[PET-OMat-S (machine-learned potential)] MnPtNi6 (space group P4/mmm): mean atomic volume = 11.7 A^3/atom
[r2SCANh] LiAlSe2 (space group R3m): calculated band gap = 1.93 eV [experiment: LiAlSe2 (Pna21): band gap = 3.6 eV (powder, optical band gap)]
[MACE-MPA-0 (machine-learned potential)] PbSnSTe (space group No. 8): mean atomic volume = 30.6 A^3/atom
[PBEsol] InAlAsBi (space group No. 25), at the lattice parameters of InAlAsSb (remark: without LO-TO splitting): highest Γ-point phonon frequency = 320 1/cm
[PBE+rVV10L] Ge5Si11 (space group No. 6), under biaxial strain of +0.5% in the (001) plane: calculated band gap = 0.42 eV
[PBEsol] Sr3ZrTi2O9 (space group P4/mmm): mean atomic volume = 12.6 A^3/atom
[MACE-MPA-0 (machine-learned potential)] CsRbZrF6 (space group No. 164), +0.75% uniaxial deformation along [1-100]: total energy per atom referenced to zero strain = 0.078 meV atom⁻¹, σ (uniaxial, tension positive) = 0.159 GPa
[PBE] InGa3N4 (space group No. 156): heat of formation = -0.25 eV/atom
[PBE] fluorite-type PtGa2 (space group Fm-3m): heat of formation = -0.57 eV/atom
[MACE-MPA-0 (machine-learned potential)] CuCr4VS8 (space group No. 216) (remark: not the ground state): mean atomic volume = 17.8 A^3/atom
[PET-MAD-S 1.6 (machine-learned potential)] WC-type MoP: heat of formation = -0.70 eV/atom
[r2SCAN+rVV10] TaSTe (space group No. 187): density of states within about 0.2 eV of the Fermi energy = 1.007 states/eV per atom